Calculated properties

With HSE06, we obtain for MgGa2GeN4 (I-4) a calculated minimum direct band gap of 3.29 eV and a calculated band gap in the presence of spin-orbit coupling of 3.29 eV. With HSE06, we obtain for Ga3Sc2La3O12 garnet a calculated minimum direct band gap of 5.02 eV and a calculated band gap in the presence of spin-orbit coupling of 4.99 eV. Calculations on SnLa2S5 (Pbam) with HSE06 yield a calculated minimum direct band gap of 0.73 eV and a calculated band gap in the presence of spin-orbit coupling of 0.58 eV. Calculations on V4BeSe8 (F-43m) with HSE06 yield a calculated minimum direct band gap of 1.09 eV. Calculations on NO5SF (R3m) with HSE06 yield a calculated minimum direct band gap of 3.00 eV. Measurements on Be2SiO4 (R-3) find a band gap of 8.5 eV (single crystal, 300 K, estimate from VUV reflection and luminescence excitation spectra). With HSE06, we obtain for Be2SiO4 (R-3) a calculated minimum direct band gap of 7.95 eV. Calculations on WFeGe (F-43m) with rev-vdW-DF2 yield a calculated minimum direct band gap of 1.01 eV. With r²SCANh, we obtain for SnCaLi2GeTe4 (Cm) a calculated minimum direct band gap of 1.46 eV, a calculated band gap in the presence of spin-orbit coupling of 1.36 eV, a crystallographic density Dx of 4.90 g/cm³ and an E_hull (compound itself excluded from the hull) of 59 meV atom⁻¹. Calculations on ordered SnSe0.5S0.5 (Pmc2_1) with HSE06 yield a calculated minimum direct band gap of 1.54 eV, a crystallographic density Dx of 5.42 g/cm³ and an E_hull (compound itself excluded from the hull) of 5 meV atom⁻¹. Calculations on CuKS (Pnma) with HSE06 yield a calculated minimum direct band gap of 2.97 eV. Calculations on NaPbLaSnP4S12 (P1) with HSE06 yield a calculated minimum direct band gap of 3.11 eV and a calculated band gap in the presence of spin-orbit coupling of 2.94 eV. Calculations on Ti3PdO7 (P2_1/m) with HSE06 yield a calculated minimum direct band gap of 3.39 eV, a crystallographic density Dx of 4.02 g/cm³ and an E_hull (compound itself excluded from the hull) of 105 meV atom⁻¹.